First-principles data

With WC, we obtain for rock-salt CdTe (Fm-3m) a volume per atom of 26.7 Å³ per atom. As measured, CdTe (F-43m) has a volume of 34.01 Å³/atom (diffraction).
Calculations on tetragonal ordered Zr0.5Ti0.5O2 (P4/mmm) with MACE-MPA-0 (machine-learned potential) yield a volume per atom of 10.5 Å³ per atom.
With DFT (PBEsol), we obtain for monoclinic intermetallic Ni2AgCu3 (Pm) (under biaxial strain of +1.2% in the (001) plane) a volume per atom of 12.1 Å³ per atom.
With vdW-DF-cx, we obtain for 1T-PtSe2 (P-3m1) a volume per atom of 20.8 Å³ per atom. Experiment gives it a volume of 20.18 Å³/atom (diffraction).
With MACE-MPA-0 (machine-learned potential), we obtain for hexagonal SiO2 (P6_322) (at a pressure of 2 GPa) a volume per atom of 15.5 Å³ per atom. In experiments on SiO2 (P3221) at ambient pressure, the volume is 12.57 Å³/atom (diffraction).
With PET-OMAD-S+D3(BJ) (machine-learned potential), we obtain for Ga2TeSe (P3m1) a volume per atom of 25.3 Å³ per atom.
With DFT (PBEsol), we obtain for cubic hafnium nickel silicide HfNiSi (F-43m) (under biaxial strain of -1.5% in the (001) plane) a volume per atom of 15.3 Å³ per atom.
With DFT-LDA, we obtain for wurtzite SiGe (P63mc) (-1.2% uniaxial strain along [11-20]) a volume per atom of 20.4 Å³ per atom.
Calculations on cubic intermetallic Cu2PdSn (Fm-3m) with DFT-LDA yield a volume per atom of 14.1 Å³ per atom.
Calculations on trigonal BiAlPAs (P3m1) with TPSS yield a volume per atom of 28.1 Å³ per atom.
With DFT (PBEsol), we obtain for K4HgCS (R3m) (+2% biaxial strain in the (0001) plane) a volume per atom of 30.8 Å³ per atom.
With rev-vdW-DF2, we obtain for NiAsSe3 (C2/m) a volume per atom of 20.9 Å³ per atom.
Calculations on NaLiTaNbO6 (R3) with DFT (PBEsol) yield a volume per atom of 11.3 Å³ per atom.
Calculations on monoclinic ordered SnSi1.5Ge0.5P4 (Pm) with DFT (PBEsol) yield a volume per atom of 22.0 Å³ per atom.
With DFT (PBEsol), we obtain for orthorhombic ordered Cd0.8Hg0.2Te (Imm2) (+1.5% strain applied along the [100] axis) a volume per atom of 34.4 Å³ per atom.
With PET-OMAD-S (machine-learned potential), we obtain for tetragonal titanium tungsten oxide TiWO5 (I4mm) (at a pressure of 16 GPa) a volume per atom of 14.8 Å³ per atom.